We ran r2SCAN+D3(BJ) on Cd4Mg2STe5 [P3m1, no. 156] (remark: doubtful: it includes the strain energy of another functional's geometry) and found that its formation energy from the elements is -0.74 eV per atom.

When otavite (CdCO3) [R-3c, no. 167] (at 4.5 GPa) is calculated with TASK, the calculated band gap Eg is 4.92 eV.

When In5P2As3 [Cm] is calculated with PET-OMAD-S (machine-learned potential), the V/N is 27.1 Å³ per atom.

When CsO4Br [F-43m, no. 216] is calculated with r2SCAN-L (remark: doubtful), the hole eff. mass (directional harmonic avg.) is 2.959 m_e.

We ran MACE-MPA-0 (machine-learned potential) on Ba2ZrTiO6 [Fm-3m, no. 225] (-0.75% uniaxial strain along [111]) and found that its V/N is 14.2 Å³ per atom.

When TaAl2 [Cmcm] is calculated with PBEsol, the e-ph coupling constant is 0.267 and the electronic mean free path at T = 300 K is 12.08 nm.

We ran HSE06 on Sn3Si2Ge [Imm2, no. 44] and found that its calculated band gap Eg is 0.76 eV.

We ran AM05 on V3Zn6AlGa2 [C2/m, no. 12] (remark: doubtful: it includes the strain energy of another functional's geometry) and found that its energy relative to the composition-weighted average of VZn2Ga and VZn2Al in their P4/mmm forms is 0.762 meV per atom.

We ran HSE06 on AgFeI4 [I-4, no. 82] (remark: not the ground state) and found that its net magnetization is 0.83 μ_B/atom.

When HfInSe [P4/nmm, no. 129] is calculated with vdW-DF3-opt2, the near-Fermi-level density of states (DOS, window half-width ≈ 0.2 eV) is 0.415 states/eV per atom.

When Cs2HgSe2 [I4/mmm, no. 139] is calculated with PET-OMat-S (machine-learned potential), the formation energy from the elements is -0.91 eV per atom.

We ran PBEsol on Mg2SeTe [R-3m, no. 166] and found that its static dielectric constant ε0 is 20.5.

We ran optB88-vdW on ZrTiGe2O8 [Immm, no. 71] (at 5 GPa) and found that its lowest zone-centre optic mode frequency (negative when imaginary) is -38.41 1/cm.

We ran PBEsol on Ti2Pt2GeSi [R3m] (-2% biaxial strain in the (0001) plane) and found that its energy difference ΔE with respect to the unstrained lattice is 13.91 meV per atom and its mean in-plane normal stress in the tension-positive convention is -6.678 GPa.

When alpha-Ta (-0.5% biaxial strain in the (111) plane) is calculated with r2SCAN, the V/N is 18.0 Å³ per atom. Experiment gives unstrained Ta (Im-3m) a volume of 18.06 Å³/atom (diffraction).

When ZrRuFeSn [F-43m, no. 216] (+2.4% uniaxial strain along [110]) is calculated with PBEsol, the calculated band gap Eg is 0.00 eV.